Simulation summary

Task: estimate the TPSS result for MgPt2Si in I4/mmm.
Answer: ΔHf -0.57 eV atom⁻¹

Q: What does SevenNet-0 (machine-learned potential) give for Ta3 Ti2 in C2/m?
A: The ΔHf is -0.01 eV atom⁻¹.

Q: What does DFT-HSE06 give for Li5InO4 in P2/m?
A: The ΔHf is -1.87 eV atom⁻¹.

Task: estimate the PET-OMAD-S (machine-learned potential) result for Al3 Zr2 in Fdd2.
Answer: ΔHf -0.52 eV atom⁻¹
Experimentally, it has a formation enthalpy of -298 kJ/mol (orthorhombic Al3Zr2 type (oF40), 298 K, solution calorimetry in liquid Al).

Q: What does SCAN give for MgZn3O4 in R-3m (remark: doubtful: it includes the strain energy of another functional's geometry)?
A: The ΔHf is -1.93 eV atom⁻¹.

Q: What does DFT-HSE06 give for Ni1 Si2 Sr1 in R3m?
A: The ΔHf is -0.50 eV atom⁻¹.

Task: estimate the PET-MAD-S 1.6+D3(BJ) (machine-learned potential) result for Mg2 N3 Ta1 in C2/c.
Answer: ΔHf -1.39 eV atom⁻¹

Q: What does DFT-PBEsol give for Br1 Cl4 I1 Tl2 Zr1 in Cm?
A: The ΔHf is -1.41 eV atom⁻¹.

Task: estimate the DFT-PBEsol result for Cd1 Mg1 S2 in I-42d.
Answer: ΔHf -1.03 eV atom⁻¹

Q: What does DFT-PBEsol give for Ba1 S3 Sr2 in P-3m1?
A: The ΔHf is -2.18 eV atom⁻¹.

Q: What does DFT-HSE06 give for K2 Sn1 Sr1 Te4 in I-42m?
A: The ΔHf is -1.06 eV atom⁻¹.

Q: What does DFT-HSE06 give for Li2SiSe3 in Imm2?
A: The ΔHf is -0.96 eV atom⁻¹.